DFT results

HSE06+D3(BJ) run on HfZrTi2Te8 (P2/m), -2.25% uniaxial strain along [100], other dimensions held finished: theoretical bandgap energy = 0.00 eV
r2SCAN meta-GGA run on Y5Sc3Sb8 (R-3m) finished: formation energy = -1.29 eV per atom
MS1 run on MgNbCo₂ (Fm3̄m) finished: mean atomic volume = 13.7 A^3/atom
r2SCAN0 run on Hf₂SnSSe₅ (P3m1), under biaxial strain of +1% in the (0001) plane finished: theoretical bandgap energy = 2.06 eV
GW (G₀W₀@r2SCAN) run on beta-quartz germanium(IV) oxide finished: theoretical bandgap energy = 6.58 eV [lab value: GeO2 (rutile, P42/mnm): band gap 4.68 eV (10 K, optical absorption)]
r2SCAN meta-GGA run on ordered Hf₁.₅Zr₀.₅C (Pm), +1% [010] uniaxial strain finished: lattice constant a = 5.582 Å, b lattice parameter = 3.324 Å, unit-cell edge length c = 5.693 Å, calculated density = 10.85 g/cm³, mean nearest-neighbour (NN) spacing = 2.261 Å, smallest first-neighbour distance of zirconium = 2.308 Å
HSE06 hybrid DFT run on Hf₂V₃Rh (R3̄m), under biaxial strain of +0.5% in the (0001) plane finished: mean atomic volume = 16.1 A^3/atom
PET-OMat-S (machine-learned potential) run on Ti2Ni4AlGa (P4/mmm) (remark: without LO-TO splitting) finished: highest phonon wavenumber at q = 0 (without LO–TO splitting) = 325 cm^-1
AM05 run on RuCu₃Al (I4mm) finished: theoretical bandgap energy = 0.00 eV
GGA-PBEsol run on Gd₃TiO (P4̄m2) (remark: doubtful) finished: calculated density = 8.310 g/cm³, mean nearest-neighbour (NN) spacing = 2.567 Å, lattice constant a = 4.758 Å, unit-cell edge length c = 4.728 Å, Ti-site bond length averaged over the 12 nearest neighbours = 3.357 Å
HSE06 hybrid DFT run on Cu₂NiSiSe₄ (Pmn2₁) finished: magnetic moment per atom = 0.25 μ_B/atom
HSE12s run on Pt₂Te₃ (R3̄m) finished: D(E) averaged from about 0.2 eV below to about 0.2 eV above E_F = 0.206 states/eV per atom
GGA-PBEsol run on Ba₆CdAu (I4/mmm) finished: formation energy = -0.23 eV per atom
r2SCAN meta-GGA run on ordered InP₀.₈Sb₀.₂ (I4̄m2), -1.5% [001] uniaxial strain finished: lattice constant a = 4.293 Å, unit-cell edge length c = 29.67 Å, calculated density = 4.979 g/cm³, mean nearest-neighbour (NN) spacing = 2.592 Å, smallest first-neighbour distance of antimony = 2.764 Å, longest center-to-vertex distance in the Sb coordination polyhedron = 2.764 Å
HISS run on InAu₂SnBi (C2/m) finished: mean atomic volume = 25.0 A^3/atom
HSE06 hybrid DFT run on scandium dioxide (ScO₂) (C2/m), under biaxial strain of +1.2% in the (001) plane finished: longest center-to-vertex distance in the O coordination polyhedron = 2.147 Å, strain along the (001) plane normal = -1.148 %
GGA-PBEsol run on Mn5Co (Pmmm) finished: mean atomic volume = 10.3 A^3/atom
GGA-PBEsol run on karelianite (divanadium trioxide) (remark: doubtful) finished: mean atomic volume = 9.4 A^3/atom [lab value: volume 9.91 Å³/atom (diffraction)]
PET-OMat-S (machine-learned potential) run on CsRbIrCl₄Br₂ (I4̄m2) finished: formation energy = -1.31 eV per atom
OFR2 run on Hf₃Sn (Pm3̄n), fixed Nb₃Sn cell finished: D(E) averaged from about 0.2 eV below to about 0.2 eV above E_F = 1.042 states/eV per atom
PET-OMat-S (machine-learned potential) run on Zr2Co2Ag (Immm) finished: VRH shear modulus G = 26.78 GPa, VRH-averaged elastic modulus E = 75.37 GPa, Poisson's ratio (Voigt–Reuss–Hill average) = 0.407, aggregate compressional wave velocity V_P = 4.575 km s⁻¹, polycrystalline shear wave velocity = 1.811 km s⁻¹, Debye temperature from elastic constants = 239.5 K
PET-OMAD-S+D3(BJ) (machine-learned potential) run on Cu2HgGeSe2Te2 (Amm2), +2.4% uniaxial strain along [100] finished: strain energy per atom = 2.255 meV/atom, σ (uniaxial, tension positive) = 1.245 GPa
HSE06+D3(BJ) run on C₄H₄I₂ZnN₂ (Imma), external pressure of 6 GPa finished: theoretical bandgap energy = 1.84 eV
PET-MAD-S 1.6 (machine-learned potential) run on TaMoW₂ (Fm3̄m) (remark: without LO-TO splitting) finished: highest phonon wavenumber at q = 0 (without LO–TO splitting) = 194 cm^-1